{"formula": "Hf3SeS5", "sg": "P31m", "case": "2D sheet, 1L nanosheet", "xc": "HSE06", "theoretical min. direct gap [eV]": 2.603, "lab value": "bulk Hf3SeS5 (alloy, P-3m1): band gap 1.73 eV (300 K, optical absorption edge)"}